DFT results

As measured, Cd3N2 (Sc2O3 type, Ia-3) has a formation enthalpy of 38.6 kcal/mol (298 K).
Task: estimate the GGA-PBEsol result for Cd$_3$N$_2$ in R$\bar{3}$c, rhombohedral.
Answer: E$_f$ 0.50 eV per atom

Q: What does r²SCAN give for BaCaF2 in R-3m (+1.6% uniaxial strain along [11-20])?
A: The volume is 26.5 Å3/atom.

In experiments on unstrained ZrBaO3 (cubic perovskite, Pm-3m), the smallest direct gap is 5.3 eV (Γ-Γ).
Q: What does HISS+SOC give for cubic perovskite ZrBaO$_3$ (shear strain of +1.5% between the [110] and [001] directions)?
A: The calculated E$_g$^dir is 5.667 eV.

In experiments on unstrained LiAuCa (Pnma), the band gap is 0 eV (metallic, no gap).
Q: What does OFR2 give for LiAuCa in Imm2, orthorhombic (constrained to the CaAuAg lattice)?
A: The calculated bandgap energy is 0.00 eV.

Task: estimate the r²SCAN result for Zn$_2$PN$_3$ in Cmc2$_1$, orthorhombic (+2% equibiaxial strain in (010), other strain components zero).
Answer: lowest zone-center optical phonon frequency (negative if imaginary) 125.8 cm-1, ⟨ε$_∞$⟩ 5.103 and long-wavelength index of refraction (isotropic average) 2.259

Task: estimate the GGA-PBEsol result for PbSi$_3$C$_3$Sn in Pm, monoclinic (+2% equibiaxial strain in (001), other strain components zero).
Answer: N(E) within ~0.2 eV of E$_F$ 0.281 states/eV per atom, energy difference ΔE with respect to the unstrained lattice 9.882 meV atom⁻¹ and mean in-plane stress (negative in compression) 4.727 GPa

Task: estimate the PET-OMAD-S+D3(BJ) (machine-learned potential) result for ScAs$_3$Te$_6$ in R3m, rhombohedral.
Answer: VRH shear modulus G 27.62 GPa, Hill-averaged Young's modulus 70.14 GPa, elastic stiffness coefficient c$_{11}$ 84.92 GPa, elastic stiffness coefficient c$_{12}$ 27.48 GPa, elastic stiffness coefficient c$_{13}$ 38.80 GPa and elastic stiffness coefficient c$_{33}$ 77.07 GPa

Q: What does HSE06 give for CoRu7 in Fm-3m?
A: The E$_f$ is 0.30 eV per atom.

Q: What does r²SCAN+D3(BJ) give for Sr$_4$TeSe$_3$ in P4/mmm, tetragonal?
A: The E$_f$ is -2.30 eV per atom.

Q: What does r²SCAN give for Ta3WCo2 in Fmm2 (-1.5% biaxial strain in the (001) plane)?
A: The longest W–neighbour distance in the first coordination sphere is 3.241 Å and the strain perpendicular to the (001) plane is 1.643 %.

Q: What does PET-OMat-S (machine-learned potential) give for Al$_4$ZnSb$_4$S in R3m, rhombohedral (remark: without LO-TO splitting)?
A: The ω$_{max}$(Γ) is 421 cm-1.

Task: estimate the HSE06 result for Zn$_2$AgMg in I4/mmm, tetragonal.
Answer: calculated bandgap energy 0.00 eV

Task: estimate the HSE06 result for Ag$_3$K$_3$As$_2$ in R$\bar{3}$m, rhombohedral.
Answer: calculated bandgap energy 1.72 eV

Task: estimate the optB88-vdW result for CrC$_4$ in P4/mnc, tetragonal.
Answer: calculated bandgap energy 0.00 eV

Q: What does PET-OMat-S (machine-learned potential) give for Zr3In2Al in P4/mmm (remark: without LO-TO splitting)?
A: The ω$_{max}$(Γ) is 296 cm-1.

Task: estimate the GGA-PBEsol result for AgLiTe in Pnma (remark: without LO-TO splitting).
Answer: ω$_{max}$(Γ) 347 cm-1